Calculated properties

Within HISS, a S-on-Se substitution (site 2 of 5) in a sheet of ordered W₀.₄Mo₀.₆Se₂ (1-in-20 replacement) is found to have a calculated widest gap in the density of states around EF of 2.011 eV and a calculated gap between the highest occupied and lowest unoccupied levels of 2.011 eV.

Within r2SCAN, a Ge-on-Si substitution (site 1 of 5) in ordered Sn₀.₁Si₀.₉ (Cm) (1-in-27 replacement) (remark: doubtful: the k-points may have missed a band edge, or a crossing of bands) is found to have a calculated widest gap in the density of states around EF of 0.433 eV and a calculated gap between the highest occupied and lowest unoccupied levels of 0.433 eV.

Sb substituting for Bi in BiTeO3I (P21/c) (1 in 4) was studied in SCAN+rVV10, where its calculated widest gap in the density of states around EF equals 2.458 eV and its calculated gap between the highest occupied and lowest unoccupied levels equals 2.458 eV.

A Mn-on-Fe substitution in Mg₂FeTaO₆ (magnesium iron tantalum oxide) (R3) (1-in-4 replacement) was studied in r2SCAN+rVV10 (remark: not the ground state), where its calculated widest gap in the density of states around EF equals 0.780 eV and its calculated gap between the highest occupied and lowest unoccupied levels equals 0.657 eV.

A neutral N vacancy (site 2 of 4) in Sc5In3N8 (Fmm2) (32-atom cell) was studied in HSE06, where its calculated widest gap in the density of states around EF equals 1.878 eV and its calculated gap between the highest occupied and lowest unoccupied levels equals 0.000 eV.

A neutral O vacancy (next to 2 Ga and 1 Ta) in GaTaO₄ (gallium tantalum oxide) (I4₁md) (48-atom supercell) was studied in HSE06, where its calculated widest gap in the density of states around EF equals 2.831 eV and its calculated gap between the highest occupied and lowest unoccupied levels equals 2.831 eV. In the lab, undoped GaTaO4 (P2/c) shows a band gap of 4.61 eV (powder, diffuse reflectance).

A Fe-on-Cu substitution in chalcopyrite CuBS₂ (1-in-8 replacement) was studied in HSE06, where its calculated widest gap in the density of states around EF equals 2.081 eV, its calculated gap between the highest occupied and lowest unoccupied levels equals 2.081 eV, its net spin magnetisation per cell equals 3 Bohr magnetons and its largest local magnetic moment (spin contribution) equals 2.712 Bohr magnetons. Experimentally, CuBS2 (I-42d) has an optical gap of 3.61 eV (at an unstated temperature, by diffuse reflectance, on a powder).

NaLaHf₂O₆ (sodium lanthanum hafnium oxide) (Imm2) was studied in DD-PBE0, where its calculated widest gap in the density of states around EF equals 6.302 eV and its calculated gap between the highest occupied and lowest unoccupied levels equals 6.302 eV.

La₂Zn₂AsSbO₂ (P4mm) was studied in optB88-vdW, where its calculated widest gap in the density of states around EF equals 0.237 eV and its calculated gap between the highest occupied and lowest unoccupied levels equals 0.237 eV.

P substituting for Te in Cd2HgS2Te (I-4m2) (1 in 5) was studied in r2SCAN, where its calculated widest gap in the density of states around EF equals 0.423 eV and its calculated gap between the highest occupied and lowest unoccupied levels equals 0.000 eV.

KAgF₆ (potassium silver fluoride) (R-3m) was studied in DSH, where its calculated widest gap in the density of states around EF equals 5.798 eV and its calculated gap between the highest occupied and lowest unoccupied levels equals 5.798 eV.

Within LDA, a neutral As vacancy (site 6 of 8) in GaAl3As4 (R3m) (48-atom cell) (remark: doubtful: the moment doesn't fit the electron count, so bands are partly filled on this k-mesh) is found to have a calculated widest gap in the density of states around EF of 0.356 eV and a calculated gap between the highest occupied and lowest unoccupied levels of 0.000 eV. Experimentally, undoped Ga0.25Al0.75As (alloy, F-43m) has a band gap of 2.0 eV (300 K, indirect, Schottky barrier photoresponse).

S substituting for N (site 1 of 2) in CoN2O2I (Pnma) (1 in 16) was studied in DD-RSH-CAM (remark: doubtful: the cells may be in different spin or electronic states, so their differences needn't come from the stated change), where its calculated widest gap in the density of states around EF equals 2.438 eV, its calculated gap between the highest occupied and lowest unoccupied levels equals 2.438 eV and its largest local magnetic moment (spin contribution) equals 2.608 Bohr magnetons.

MgGeO₃ ilmenite was studied in r2SCAN-L, where its calculated widest gap in the density of states around EF equals 4.362 eV and its calculated gap between the highest occupied and lowest unoccupied levels equals 4.362 eV. Experiment gives MgGeO3 (Pbca) an optical gap of 5.68 eV (polycrystal, 295 K, diffuse reflectance).

A Ge-on-Ta substitution in KTaO₃ (potassium tantalum oxide) (C2/m) (1-in-6 replacement) was studied in optB88-vdW, where its calculated widest gap in the density of states around EF equals 3.390 eV and its calculated gap between the highest occupied and lowest unoccupied levels equals 0.410 eV. In the lab, undoped KTaO3 (Pm-3m) shows a band gap of 3.4 eV.

Within M08-HX, a neutral Pd vacancy (4-fold site) in PdAgO₂ (palladium silver oxide) (P2/m) (24-atom supercell) is found to have a calculated widest gap in the density of states around EF of 2.006 eV and a calculated gap between the highest occupied and lowest unoccupied levels of 0.000 eV.

InSb (indium antimonide) (P3m1) was studied in HSE06, where its calculated widest gap in the density of states around EF equals 0.307 eV and its calculated gap between the highest occupied and lowest unoccupied levels equals 0.307 eV. Measurements on InSb (zinc blende, F-43m) find a band gap of 0.24 eV.

A neutral La-on-Ba antisite in BaLaF₅ (barium lanthanum fluoride) (C2/c) (28-atom supercell) was studied in r2SCAN+rVV10, where its calculated widest gap in the density of states around EF equals 6.302 eV and its calculated gap between the highest occupied and lowest unoccupied levels equals 1.029 eV.

Within evGW@r2SCAN, Al₂BP₂As (P3m1) is found to have a calculated widest gap in the density of states around EF of 2.002 eV and a calculated gap between the highest occupied and lowest unoccupied levels of 2.002 eV.

A Ni-on-Cd substitution in wurtz-stannite Ag₂CdSiS₄ (1-in-4 replacement) was studied in HISS, where its calculated widest gap in the density of states around EF equals 2.469 eV, its calculated gap between the highest occupied and lowest unoccupied levels equals 2.469 eV, its net spin magnetisation per cell equals 2 Bohr magnetons and its largest local magnetic moment (spin contribution) equals 1.694 Bohr magnetons. Measurements on undoped Ag2CdSiS4 (Pmn21) find a band gap of 2.56 eV (powder, diffuse reflectance).

A neutral Sc-on-In antisite (site 1 of 2) in ScIn₂AlN₄ (scandium indium aluminum nitride) (P3m1) (32-atom supercell) was studied in r2SCANh, where its calculated widest gap in the density of states around EF equals 2.200 eV and its calculated gap between the highest occupied and lowest unoccupied levels equals 2.200 eV.

A Se-on-Cl substitution in BaH₂O₇Cl₂ (C2/c) (1-in-4 replacement) was studied in DD-PBE0, where its calculated widest gap in the density of states around EF equals 4.778 eV, its calculated gap between the highest occupied and lowest unoccupied levels equals 4.480 eV, its net spin magnetisation per cell equals 1 Bohr magnetons and its largest local magnetic moment (spin contribution) equals 0.218 Bohr magnetons.

Within r2SCAN0, a Br-on-Cl substitution in RbRuCl₆ (rubidium ruthenium chloride) (R-3m) (1-in-24 replacement) is found to have a calculated widest gap in the density of states around EF of 2.586 eV, a calculated gap between the highest occupied and lowest unoccupied levels of 2.586 eV, a net spin magnetisation per cell of 0.000 Bohr magnetons and a largest local magnetic moment (spin contribution) of 2.136 Bohr magnetons.

Within r2SCAN, a Se-on-S substitution (next to 4 Mg) in Mg₂HgZnS₄ (magnesium mercury zinc sulfide) (R3m) (25% Se doping) is found to have a calculated widest gap in the density of states around EF of 1.505 eV and a calculated gap between the highest occupied and lowest unoccupied levels of 1.505 eV.

Within DD-RSH-CAM, a Lu-on-Sn substitution in scrutinyite-type SnO₂ (12.5% Lu doping) is found to have a calculated widest gap in the density of states around EF of 2.587 eV, a calculated gap between the highest occupied and lowest unoccupied levels of 0.917 eV, a net spin magnetisation per cell of 1 Bohr magnetons and a largest local magnetic moment (spin contribution) of 0.440 Bohr magnetons. As measured, SnO2 (Pbcn) has a band gap of 3.74 eV (film, optical transmission).

A Mo-on-Ga substitution (4-fold site) in alpha-Ga₄GeO₈ (25% Mo doping) was studied in LDA, where its calculated widest gap in the density of states around EF equals 1.674 eV and its calculated gap between the highest occupied and lowest unoccupied levels equals 0.000 eV.

Neutral interstitial Zn in SrZnO₂ (strontium zinc oxide) (P3₁21) (36-atom supercell) was studied in DD-RSH-CAM, where its calculated widest gap in the density of states around EF equals 3.793 eV and its calculated gap between the highest occupied and lowest unoccupied levels equals 3.793 eV. In the lab, SrZnO2 (Pnma) shows a band gap of 3.95 eV (nanostructure, optical absorption edge).

Within DD-RSH-CAM, AgGeTaO₅ (C2/c) is found to have a calculated widest gap in the density of states around EF of 5.502 eV and a calculated gap between the highest occupied and lowest unoccupied levels of 5.502 eV.

Within HSE06, a Co-on-Cu substitution in stannite Cu₂CdGeTe₄ (1-in-8 replacement) (remark: doubtful: the moment doesn't fit the electron count, so bands are partly filled on this k-mesh) is found to have a calculated widest gap in the density of states around EF of 0.534 eV, a calculated gap between the highest occupied and lowest unoccupied levels of 0.000 eV, a net spin magnetisation per cell of 2.75 Bohr magnetons and a largest local magnetic moment (spin contribution) of 2.413 Bohr magnetons.

Within M08-HX, γ-GaSe (R3m) is found to have a calculated widest gap in the density of states around EF of 3.888 eV and a calculated gap between the highest occupied and lowest unoccupied levels of 3.888 eV. As measured, GaSe (R3m) has a band gap of 2.0 eV.

Within HSE06, a Li-on-Mg substitution in Mg₂C₃ (magnesium carbide) (C2/m) (1-in-24 replacement) is found to have a calculated widest gap in the density of states around EF of 1.974 eV and a calculated gap between the highest occupied and lowest unoccupied levels of 0.000 eV.

Within PBEsol, a neutral N vacancy in MgLaNO (Pmc2₁) (32-atom supercell) (remark: doubtful) is found to have a calculated widest gap in the density of states around EF of 0.254 eV.